DFT results

formula; symmetry; system; theory; remark; result; experiment
PdIrFe2; P4/mmm; -; DFT-PBE; -; maximum site-projected spin moment 2.869 μ_B; -
CrEu2C2; Pnma; -; PBE+U; -; maximum site-projected spin moment 6.730 μ_B; -
CsCl-type MnPd; -; -; DFT-PBEsol; -; maximum site-projected spin moment 3.775 μ_B; MnPd (CuAuI type, P4/mmm): ordered moment = 4.4 μB (for Mn, 298 K, neutron diffraction)
ScAgCrO4; Imma; -; PBE+U; -; maximum site-projected spin moment 2.770 μ_B; -
Mn3MgS4; P-3m1; at 1.5 GPa; DFT-PBE; -; maximum site-projected spin moment 4.122 μ_B; -
VTiLi4O6; C2/c; -; DFT (r2SCAN); -; maximum site-projected spin moment 0.950 μ_B; -
V2HgP4O14; P-1; -1% biaxial strain in the (010) plane; DFT (r2SCAN); -; maximum site-projected spin moment 1.832 μ_B; -
VNaSe2O8; C2/m; -; DFT (r2SCAN); -; maximum site-projected spin moment 1.820 μ_B; -
BaMnSb2; I4/mmm; +3% biaxial strain in the (001) plane; hybrid DFT (HSE06); -; maximum site-projected spin moment 4.265 μ_B; BaMnSb2 (I4/mmm): ordered moment = 3.95 μB (for Mn, at 4 K, by neutron diffraction, on a single crystal)
WNi2CoO6; R3; -; HSE03; -; maximum site-projected spin moment 2.665 μ_B; -
Co2LiNaO3; P2_12_12_1; -; DFT (r2SCAN); -; maximum site-projected spin moment 2.500 μ_B; -
Ga2MnS4; I-4; spins alternating (110) planes; DFT-PBE; -; maximum site-projected spin moment 4.250 μ_B; -
CaFeSi2O6; C2/c; +2% biaxial strain in the (100) plane, other dimensions held; DFT-PBEsol; -; "maximum site-projected spin moment 3.417 μ_B; energy relative to the unstrained structure 6.728 meV/atom; average in-plane stress (σxx + σyy)/2 (tensile > 0) 4.702 GPa"; -
Mn3Ba2As2O2; I-4m2; -3% uniaxial strain along [110]; hybrid DFT (HSE06); -; maximum site-projected spin moment 3.914 μ_B; -
NiNaKF4; I4mm; +1% uniaxial strain along [110]; PW91; -; maximum site-projected spin moment 1.689 μ_B; -
perovskite VSrO3; -; -; hybrid DFT (HSE06); doubtful; maximum site-projected spin moment 0.868 μ_B; -
La3VO6; Cmc21; -; PBE+U; -; maximum site-projected spin moment 1.850 μ_B; -
RuTaO4; P2_1/c; -; DFT-PBE; -; maximum site-projected spin moment 0.755 μ_B; -
MnS; I-4m2; +2% biaxial strain in the (001) plane, other dimensions held; hybrid DFT (HSE06); -; maximum site-projected spin moment 4.408 μ_B; unstrained MnS (α, Fm-3m): ordered moment = 5 μB (for Mn, 4.2 K)
Sn2FeMnCo; Pbcm; -; DFT-PBE; -; maximum site-projected spin moment 3.650 μ_B; -
Mn2IrBa3O9; R3m; -; SCAN; -; maximum site-projected spin moment 2.611 μ_B; -
VHf3S8; P-3m1; +2% biaxial strain in the (0001) plane; MS2; doubtful: the cells may be in different spin or electronic states, so their differences needn't come from the stated change; maximum site-projected spin moment 1.224 μ_B; -
FeInMn4O7; P6_3/mmc; -; PBE+U; -; maximum site-projected spin moment 4.580 μ_B; -
AlTiPr2O6; R-3; +0.5% uniaxial strain along [0001]; DFT-PBE; -; maximum site-projected spin moment 2.136 μ_B; -